Calculated properties

Q: What does WC give for rock-salt indium nitride (space group Fm3̄m)?
A: The Hill-averaged shear modulus G_H is 103.7 GPa, the Young's modulus (Voigt–Reuss–Hill average) is 260.4 GPa, the single-crystal elastic constant C11 is 283.6 GPa, the single-crystal elastic constant C12 is 124.7 GPa, the single-crystal elastic constant C44 is 123.8 GPa and the Voigt-Reuss-Hill Poisson ratio ν_VRH is 0.256.

Task: estimate the PET-OMAD-S (machine-learned potential) result for Ga₂AlSb₂As (space group P3m1).
Answer: Hill-averaged shear modulus G_H 28.98 GPa, Young's modulus (Voigt–Reuss–Hill average) 73.67 GPa, single-crystal elastic constant C11 97.58 GPa, single-crystal elastic constant C12 34.16 GPa, single-crystal elastic constant C13 28.14 GPa and single-crystal elastic constant C33 106.3 GPa

Q: What does MACE-MPA-0 (machine-learned potential) give for SrAsNO₂ (space group P4/mmm)?
A: The Hill-averaged shear modulus G_H is 103.9 GPa, the Young's modulus (Voigt–Reuss–Hill average) is 250.3 GPa, the highest Γ-point phonon frequency of the simulation cell is 610.5 1/cm, the Voigt-Reuss-Hill Poisson ratio ν_VRH is 0.204, the polycrystalline P-wave velocity is 6.932 km/s and the transverse elastic wave velocity in the polycrystal is 4.225 km/s.

Q: What does MACE-MPA-0+D3(BJ) (machine-learned potential) give for antimony(III) telluride (Sb₂Te₃) (space group Pnma)?
A: The Hill-averaged shear modulus G_H is 9.32 GPa, the Young's modulus (Voigt–Reuss–Hill average) is 24.78 GPa and the Voigt-Reuss-Hill Poisson ratio ν_VRH is 0.329.
Measurements on Sb2Te3 (R-3m) find a shear modulus of 18 GPa (polycrystal, 300 K, resonant ultrasound) and a Young's modulus of 45 GPa (polycrystal, 300 K, resonant ultrasound).

Q: What does DFT (PBEsol) give for CaZnO2 (space group R-3m)?
A: The Hill-averaged shear modulus G_H is 52.12 GPa, the Young's modulus (Voigt–Reuss–Hill average) is 139.6 GPa, the single-crystal elastic constant C11 is 225.1 GPa, the single-crystal elastic constant C12 is 121.2 GPa and the single-crystal elastic constant C13 is 90.81 GPa.

Q: What does DFT (PBE) give for cubic K2SnBr6 (space group Fm-3m)?
A: The Hill-averaged shear modulus G_H is 5.36 GPa, the Young's modulus (Voigt–Reuss–Hill average) is 13.85 GPa, the single-crystal elastic constant C11 is 16.05 GPa, the single-crystal elastic constant C12 is 8.69 GPa and the single-crystal elastic constant C44 is 6.89 GPa.

Task: estimate the GFN1-xTB (tight binding) result for rhombohedral graphite (carbon) (started as R-3m (form 1)).
Answer: Hill-averaged shear modulus G_H 110.1 GPa, Young's modulus (Voigt–Reuss–Hill average) 274.4 GPa, ΔE vs. the cubic diamond phase 212.2 meV/atom and Voigt-Reuss-Hill Poisson ratio ν_VRH 0.246
Experimentally, C (diamond, Fd-3m) has a shear modulus of 536 GPa (isotropic-solid value), a Young's modulus of 1200 GPa (298 K) and a Poisson's ratio of 0.07 (298 K).

Q: What does SevenNet-0+D3(BJ) (machine-learned potential) give for Sc₅AlN₆ (space group C2/m)?
A: The Hill-averaged shear modulus G_H is 115.7 GPa, the Young's modulus (Voigt–Reuss–Hill average) is 296.0 GPa, the Voigt-Reuss-Hill Poisson ratio ν_VRH is 0.279, the polycrystalline P-wave velocity is 9.311 km/s, the transverse elastic wave velocity in the polycrystal is 5.157 km/s and the Θ_D (elastic) is 776.7 K.

Q: What does MACE-MPA-0 (machine-learned potential) give for RuNiGeSi (space group P4mm)?
A: The Hill-averaged shear modulus G_H is 38.40 GPa, the Young's modulus (Voigt–Reuss–Hill average) is 107.7 GPa, the single-crystal elastic constant C11 is 319.9 GPa, the single-crystal elastic constant C12 is 138.6 GPa, the single-crystal elastic constant C13 is 150.7 GPa and the single-crystal elastic constant C33 is 193.8 GPa.

Task: estimate the PET-OMAD-S (machine-learned potential) result for GeSi₉ (space group R3m).
Answer: Hill-averaged shear modulus G_H 49.52 GPa, Young's modulus (Voigt–Reuss–Hill average) 124.5 GPa, single-crystal elastic constant C11 158.8 GPa, single-crystal elastic constant C12 53.22 GPa, single-crystal elastic constant C13 44.56 GPa and single-crystal elastic constant C33 167.6 GPa

Task: estimate the PET-MAD-S 1.6 (machine-learned potential) result for Pb₃C₂Ge (space group P3m1).
Answer: Hill-averaged shear modulus G_H 27.14 GPa, Young's modulus (Voigt–Reuss–Hill average) 70.59 GPa, single-crystal elastic constant C11 96.89 GPa, single-crystal elastic constant C12 37.40 GPa, single-crystal elastic constant C13 39.52 GPa and single-crystal elastic constant C33 105.0 GPa

Q: What does LAK give for fluorite TiO2 (space group Fm-3m)?
A: The Hill-averaged shear modulus G_H is 115.6 GPa, the Young's modulus (Voigt–Reuss–Hill average) is 306.1 GPa, the single-crystal elastic constant C11 is 685.2 GPa, the single-crystal elastic constant C12 is 91.03 GPa and the single-crystal elastic constant C44 is 53.88 GPa.
Experiment gives TiO2 (phase not stated) a Young's modulus of 287 GPa (single crystal). Experiment gives TiO2 (rutile, P42/mnm) a shear modulus of 108.1 GPa (isotropic polycrystalline average).

Q: What does PET-OMAD-S (machine-learned potential) give for Al₆Se₇ (space group P2₁/m)?
A: The Hill-averaged shear modulus G_H is 29.93 GPa, the Young's modulus (Voigt–Reuss–Hill average) is 74.30 GPa, the Voigt-Reuss-Hill Poisson ratio ν_VRH is 0.241, the polycrystalline P-wave velocity is 4.442 km/s, the transverse elastic wave velocity in the polycrystal is 2.594 km/s and the Θ_D (elastic) is 312.8 K.

Task: estimate the MACE-MPA-0 (machine-learned potential) result for Fe₁₄CoNi (space group Cmmm).
Answer: Hill-averaged shear modulus G_H 93.33 GPa and Young's modulus (Voigt–Reuss–Hill average) 242.3 GPa

Task: estimate the DFT (LDA) result for chalcopyrite AGSe.
Answer: Hill-averaged shear modulus G_H 20.45 GPa, Young's modulus (Voigt–Reuss–Hill average) 55.66 GPa, single-crystal elastic constant C11 86.88 GPa, single-crystal elastic constant C12 59.88 GPa and single-crystal elastic constant C13 57.48 GPa
When AgGaSe2 (I-42d) is measured, the C11 is 80.1 GPa (inelastic neutron scattering), the C12 is 51.6 GPa (inelastic neutron scattering) and the C13 is 52.6 GPa (inelastic neutron scattering).

Task: estimate the MACE-MPA-0 (machine-learned potential) result for CdO (space group F-43m).
Answer: Hill-averaged shear modulus G_H 17.81 GPa, Young's modulus (Voigt–Reuss–Hill average) 50.08 GPa, single-crystal elastic constant C11 100.0 GPa, single-crystal elastic constant C12 83.82 GPa and single-crystal elastic constant C44 29.97 GPa

Q: What does MACE-MPA-0 (machine-learned potential) give for In₂Al₃SbAs₄ (space group Cm)?
A: The Hill-averaged shear modulus G_H is 25.12 GPa, the Young's modulus (Voigt–Reuss–Hill average) is 65.96 GPa, the Voigt-Reuss-Hill Poisson ratio ν_VRH is 0.313, the empirically estimated Vickers hardness is 3.793 GPa, the polycrystalline P-wave velocity is 4.496 km/s and the transverse elastic wave velocity in the polycrystal is 2.346 km/s.

Q: What does SevenNet-l3i5 (machine-learned potential) give for Nb₂WCN₂ (space group Pm)?
A: The Hill-averaged shear modulus G_H is 76.53 GPa, the Young's modulus (Voigt–Reuss–Hill average) is 210.0 GPa, the Voigt-Reuss-Hill Poisson ratio ν_VRH is 0.372, the polycrystalline P-wave velocity is 6.205 km/s, the transverse elastic wave velocity in the polycrystal is 2.802 km/s and the Θ_D (elastic) is 415.2 K.

Q: What does DFT (PBEsol) give for CdZnS2 (space group P-4m2) (on the lattice of CdZnSe2)?
A: The Hill-averaged shear modulus G_H is 24.60 GPa, the Young's modulus (Voigt–Reuss–Hill average) is 59.72 GPa, the single-crystal elastic constant C11 is 71.16 GPa, the single-crystal elastic constant C12 is 8.35 GPa and the single-crystal elastic constant C13 is 23.76 GPa.

Q: What does EAM (force field) give for TiNiAl₂ (space group Pmc2₁)?
A: The Hill-averaged shear modulus G_H is 29.54 GPa, the Young's modulus (Voigt–Reuss–Hill average) is 78.23 GPa, the Voigt-Reuss-Hill Poisson ratio ν_VRH is 0.324, the polycrystalline P-wave velocity is 5.181 km/s, the transverse elastic wave velocity in the polycrystal is 2.642 km/s and the Θ_D (elastic) is 351.6 K.

Task: estimate the MACE-MPA-0 (machine-learned potential) result for EuSrSeTe (space group R3m).
Answer: Hill-averaged shear modulus G_H 25.39 GPa, Young's modulus (Voigt–Reuss–Hill average) 62.60 GPa, single-crystal elastic constant C11 69.90 GPa, single-crystal elastic constant C12 19.95 GPa, single-crystal elastic constant C13 26.29 GPa and single-crystal elastic constant C33 66.33 GPa

Q: What does DFT (PBE) give for tin nitride (Sn₃N₄) (space group I4̄3d)?
A: The Hill-averaged shear modulus G_H is 43.65 GPa, the Young's modulus (Voigt–Reuss–Hill average) is 111.1 GPa, the single-crystal elastic constant C11 is 107.8 GPa, the single-crystal elastic constant C12 is 68.56 GPa and the single-crystal elastic constant C44 is 73.93 GPa.
As measured, Sn3N4 (γ, spinel, Fd-3m) has a shear modulus of 64 GPa (nanoindentation).

Q: What does DFT (LDA) give for CaAgAs (space group P6₃/mmc)?
A: The Hill-averaged shear modulus G_H is 36.21 GPa, the Young's modulus (Voigt–Reuss–Hill average) is 92.24 GPa, the single-crystal elastic constant C11 is 160.3 GPa, the single-crystal elastic constant C12 is 79.46 GPa, the single-crystal elastic constant C13 is 32.76 GPa and the single-crystal elastic constant C33 is 72.49 GPa.

Q: What does DFT (PBEsol) give for In₄P₂AsSb (space group Cm)?
A: The Hill-averaged shear modulus G_H is 26.34 GPa, the Young's modulus (Voigt–Reuss–Hill average) is 68.30 GPa, the Voigt-Reuss-Hill Poisson ratio ν_VRH is 0.296, the empirically estimated Vickers hardness is 3.978 GPa, the polycrystalline P-wave velocity is 4.154 km/s and the transverse elastic wave velocity in the polycrystal is 2.235 km/s.

Q: What does MACE-MPA-0 (machine-learned potential) give for GePb7C7Sn (space group P3m1)?
A: The Hill-averaged shear modulus G_H is 15.53 GPa, the Young's modulus (Voigt–Reuss–Hill average) is 43.22 GPa, the single-crystal elastic constant C11 is 123.7 GPa, the single-crystal elastic constant C12 is 61.55 GPa, the single-crystal elastic constant C13 is 40.67 GPa and the single-crystal elastic constant C33 is 84.51 GPa.

Task: estimate the MACE-MPA-0 (machine-learned potential) result for Hf5CAs4 (space group R-3m).
Answer: Hill-averaged shear modulus G_H 73.57 GPa, Young's modulus (Voigt–Reuss–Hill average) 188.9 GPa, single-crystal elastic constant C11 248.8 GPa, single-crystal elastic constant C12 76.40 GPa, single-crystal elastic constant C13 116.4 GPa and single-crystal elastic constant C33 195.7 GPa

Task: estimate the DFT (PBE) result for B1 rubidium fluoride.
Answer: Hill-averaged shear modulus G_H 13.30 GPa, Young's modulus (Voigt–Reuss–Hill average) 33.91 GPa, single-crystal elastic constant C11 50.15 GPa, single-crystal elastic constant C12 12.62 GPa and single-crystal elastic constant C44 10.53 GPa
Measurements on RbF (Fm-3m) find a shear modulus of 13 GPa (rocksalt), a Young's modulus of 33.35 GPa (NaCl structure, polycrystal, 298 K, Voigt-Reuss-Hill average of single-crystal constants, from single-crystal elastic constants), a C11 of 57 GPa (rock salt, single crystal), a C12 of 14 GPa (NaCl type, single crystal, 298 K) and a C44 of 9.25 GPa (rocksalt).

Q: What does PET-OMAD-S (machine-learned potential) give for NbSiC₂ (space group R3m)?
A: The Hill-averaged shear modulus G_H is 77.50 GPa, the Young's modulus (Voigt–Reuss–Hill average) is 205.5 GPa, the single-crystal elastic constant C11 is 330.4 GPa, the single-crystal elastic constant C12 is 103.3 GPa, the single-crystal elastic constant C13 is 133.6 GPa and the single-crystal elastic constant C33 is 373.5 GPa.

Task: estimate the SevenNet-0 (machine-learned potential) result for In₂GaBAs₄ (space group Pm).
Answer: Hill-averaged shear modulus G_H 19.36 GPa, Young's modulus (Voigt–Reuss–Hill average) 51.90 GPa, Voigt-Reuss-Hill Poisson ratio ν_VRH 0.340, empirically estimated Vickers hardness 2.924 GPa, polycrystalline P-wave velocity 3.837 km/s and transverse elastic wave velocity in the polycrystal 1.888 km/s

Task: estimate the PET-OMAD-S (machine-learned potential) result for HfW3Si8 (space group Cmmm).
Answer: Hill-averaged shear modulus G_H 139.8 GPa and Young's modulus (Voigt–Reuss–Hill average) 337.4 GPa

Task: estimate the PET-OMAD-S (machine-learned potential) result for HfTa (space group Cmmm) (on the lattice of TiTa).
Answer: Hill-averaged shear modulus G_H 35.53 GPa, Young's modulus (Voigt–Reuss–Hill average) 100.9 GPa, Voigt-Reuss-Hill Poisson ratio ν_VRH 0.420, polycrystalline P-wave velocity 3.825 km/s, transverse elastic wave velocity in the polycrystal 1.422 km/s and Θ_D (elastic) 186.9 K
Experimentally, unstrained HfTa (alloy, Im-3m) has a Debye temperature of 151.6 K (calorimetric, low-temperature specific heat).

Task: estimate the DFT (PBE) result for FeSi-type osmium monosilicide.
Answer: Hill-averaged shear modulus G_H 78.38 GPa, Young's modulus (Voigt–Reuss–Hill average) 209.3 GPa, single-crystal elastic constant C11 249.2 GPa, single-crystal elastic constant C12 192.9 GPa and single-crystal elastic constant C44 150.9 GPa